Calculated properties

[r2SCAN] Ti9Cd3CN2 (P-3m1): N(E) within ~0.4 eV of EF = 0.713 states/eV per atom
[mTASK] triclinic C6H12AgN2O8 (P-1, triclinic) (remark: doubtful: the average over energy may be far from the value at the Fermi level itself, and can even change the other way): N(E) within ~0.4 eV of EF = 0.097 states/eV per atom
[MS-PBEl] cubic Ca6VSO7 (F-43m, cubic) (remark: doubtful: the average over energy may be far from the value at the Fermi level itself, and can even change the other way): N(E) within ~0.4 eV of EF = 0.275 states/eV per atom
[PBEsol+SOC] cubic Ta2CrFe (Fm-3m, cubic): N(E) within ~0.4 eV of EF = 0.699 states/eV per atom
[r2SCAN] monoclinic NaVO2 (P2/c, monoclinic): N(E) within ~0.4 eV of EF = 0.482 states/eV per atom, largest local magnetic moment (spin contribution) = 1.655 Bohr magnetons; vs lab value: NaVO2 (C2/m): ordered moment = 0.98 μB (powder, for V)
[PBEsol] monoclinic Ru5NiSi6 (C2/m, monoclinic), [010] axis strained uniaxially by -2%: N(E) within ~0.4 eV of EF = 0.433 states/eV per atom, strain energy = 3.242 meV atom⁻¹, uniaxial stress σ (positive in tension) = -3.938 GPa
[HSE06] trigonal Sr3NbFe2Se9 (P-3m1, trigonal): N(E) within ~0.4 eV of EF = 0.323 states/eV per atom, degree of spin polarisation around EF = -8.35 %, largest local magnetic moment (spin contribution) = 3.729 Bohr magnetons
[r2SCAN] Ta3NbRu2 (P-1) (remark: doubtful: the cells may differ in a second way, such as a distortion that only some of them made, so their differences needn't come from the stated change): N(E) within ~0.4 eV of EF = 0.703 states/eV per atom, configurational energy (Amm2 ordering taken as zero) = -1.984 meV atom⁻¹
[r2SCAN] Fe3Sn4 (C2/m), at 1.5 GPa: N(E) within ~0.4 eV of EF = 0.471 states/eV per atom, largest local magnetic moment (spin contribution) = 2.643 Bohr magnetons
[r2SCAN] orthorhombic CoNiZnO4 (Imma, orthorhombic): N(E) within ~0.4 eV of EF = 0.286 states/eV per atom, degree of spin polarisation around EF = 81.94 %, largest local magnetic moment (spin contribution) = 1.004 Bohr magnetons
[SG4] orthorhombic CaCu2O3 (Pmmn, orthorhombic), [100] axis strained uniaxially by +1.5%: N(E) within ~0.4 eV of EF = 0.290 states/eV per atom, strain energy = 1.150 meV atom⁻¹, uniaxial stress σ (positive in tension) = 2.166 GPa
[PBEsol] monoclinic Fe6CoNi5 (P2/m, monoclinic), 9 GPa: N(E) within ~0.4 eV of EF = 0.998 states/eV per atom, degree of spin polarisation around EF = -7.86 %, largest local magnetic moment (spin contribution) = 2.438 Bohr magnetons
[LAK] W2Mo2NbCrC6 (Cm), -1.2% biaxial strain in the (001) plane: N(E) within ~0.4 eV of EF = 0.324 states/eV per atom
[optB86b-vdW] hexagonal bismuth monotelluride (P63/mmc, hexagonal): N(E) within ~0.4 eV of EF = 0.642 states/eV per atom
[r²SCAN-L] rhombohedral Sc3Ag3VS8 (R-3m, rhombohedral): N(E) within ~0.4 eV of EF = 0.355 states/eV per atom, degree of spin polarisation around EF = 59.59 %, largest local magnetic moment (spin contribution) = 1.240 Bohr magnetons
[rev-vdW-DF2] monoclinic InSb2Se4 (Cm, monoclinic), ordered R3m structure: N(E) within ~0.4 eV of EF = 0.376 states/eV per atom, configurational energy relative to the ordered C2/m structure containing 40% unlike pairs = 19.22 meV atom⁻¹